## CsCl-type ClRb, biaxial ε∥ = +1%, (111) plane
r²SCAN results
computed band gap: 5.35 eV
experiment: unstrained ClRb (NaCl type, Fm-3m): band gap = 8.2 eV

## F3SnTl (Pm-3m, #221)
PBEsol results
lattice constant a: 4.634 Å
density: 6.342 g/cm³
mean distance to the nearest neighbour: 2.509 Å
shortest distance from Sn to its first shell of neighbours: 2.317 Å
longest distance from Sn to its first shell of neighbours: 2.317 Å

## SSe5Sn3, nanosheet
LAK results
computed smallest direct gap: 1.713 eV

## TaMoAs2Cl2 (Cm), -1.2% uniaxial strain along [001]
LDA results
computed band gap: 0.00 eV

## O4TiV (Cmmm, #65), biaxially strained by +2.4% in the (100) plane, cell otherwise fixed
LDA results
net magnetic moment: 0.17 μB/atom

## Mg2Zn3O5 (Cm), -0.5% biaxial strain in the (001) plane
SevenNet-0 (machine-learned potential) results
energy relative to the unstrained cell: 0.267 meV/atom
mean in-plane stress, positive in tension: -0.696 GPa

## chalcopyrite LiInS2 (I-42d)
PET-OMat-S+D3(BJ) (machine-learned potential) results
elastic constant C44: 25.83 GPa
Poisson's ratio (Hill average): 0.323
longitudinal speed of sound in a polycrystal: 4.302 km/s
transverse speed of sound in a polycrystal: 2.201 km/s
elastic Debye temperature: 261.4 K

## MnZnO3 (R32)
LDA results
computed smallest direct gap: 1.040 eV

## Al2Sn (P-3m1, #164), cell parameters taken from GaAl2
PBEsol results
remark: doubtful
mean Fermi velocity: 13.34 10⁵ m/s

## Co2Fe3Mn (P-3m1, #164)
vdW-DF2 results
remark: doubtful: it includes the strain energy of another functional's geometry
formation energy: 0.03 eV/atom

## SiSn (Fm-3m, #225)
GFN1-xTB (tight binding) results
volume: 19.6 Å³/atom

## NiSe (P4_2/mmc, #131), uniaxial strain ∥ [001]: -3%
PET-OMat-S (machine-learned potential) results
volume: 18.8 Å³/atom
experiment: unstrained NiSe (P63/mmc): volume = 15.51 Å³/atom (diffraction)

## fluorite-type F2Pb, biaxial ε∥ = +3%, (111) plane
PBEsol results
energy relative to the unstrained cell: 8.638 meV/atom
mean in-plane stress, positive in tension: 2.696 GPa

## SiGe2N4 (P21/m), +2.25% shear strain between [001] and [010]
HSE06@PBE results
computed smallest direct gap: 4.305 eV

## antifluorite Mg2Sn (Fm-3m)
AM05 results
volume: 25.9 Å³/atom
experiment: volume = 25.80 Å³/atom (diffraction)

## A15 SnTa3, biaxial ε∥ = -1.2%, (001) plane
PBEsol results
density of states within about 0.2 eV of the Fermi level: 1.109 states/eV per atom
energy relative to the unstrained cell: 4.735 meV/atom
mean in-plane stress, positive in tension: -4.042 GPa

## Na4Br3Cl (Pm-3m)
PBEsol results
hole mass (harmonic mean over directions): 0.996 m_e

## Co9S8 (Fm-3m, #225), biaxial ε∥ = -2%, (001) plane
WC results
density of states within about 0.4 eV of the Fermi level: 0.399 states/eV per atom

## Al7As6P (R3m, #160), uniaxial strain ∥ [0001]: +2.4%
PBE results
lattice constant a: 4.010 Å
lattice constant c: 70.70 Å
density: 3.386 g/cm³
mean distance to the nearest neighbour: 2.467 Å
shortest distance from As to its first shell of neighbours: 2.477 Å
longest distance from As to its first shell of neighbours: 2.515 Å

## MgN2Sn (P3m1, #156), cell parameters taken from MgGeN2
PBEsol results
remark: without LO-TO splitting
highest zone-center phonon frequency: 765 cm-1

## AlGa3P4 (Pmm2, #25), under +3.38% shear between [100] and [010]
PBEsol results
remark: without LO-TO splitting
highest zone-center phonon frequency: 442 cm-1

## CaMn3O7 (R-3, #148)
PBE+U results
lattice constant a: 7.686 Å
lattice constant c: 16.58 Å

## Ge2Si2TiV (F222, #22)
LDA results
remark: doubtful: it includes the strain energy of another functional's geometry
formation energy: -0.46 eV/atom

## WSeTe, sheet, -0.5% uniaxial strain along a shortest lattice vector
PBEsol results
transverse strain in the plane: 0.079 %

## RuTeTi (F-43m, #216)
MACE-MPA-0 (machine-learned potential) results
bulk modulus: 173 GPa

## LuLaIr6B4 (P6/mmm)
PBEsol results
computed band gap: 0.00 eV

## Cd2Zn2TeSe3 (Fmm2)
LDA results
remark: without LO-TO splitting
highest zone-center phonon frequency: 217 cm-1

## 24R-CSi (R3m, #160), biaxial ε∥ = +2.4%, (0001) plane
MACE-MPA-0 (machine-learned potential) results
volume: 11.0 Å³/atom
experiment: unstrained CSi (24-layer polytype, R3m): volume = 10.37 Å³/atom (diffraction)

## LuNbS6, nanosheet
PBEsol results
work function: 5.87 eV

## Mo2SeTe3 (P3m1, #156), uniaxially strained by +1.5% along [11-20], zero transverse strain
LDA results
energy relative to the unstrained cell: 2.378 meV/atom
uniaxial stress, positive in tension: 2.110 GPa

## Al3IrRh2 (Cmmm, #65)
WC results
density of states within about 0.2 eV of the Fermi level: 0.304 states/eV per atom

## Mg2O3Zn (Immm, #71), biaxial ε∥ = -2%, (010) plane
GLLB-SC results
computed band gap: 5.23 eV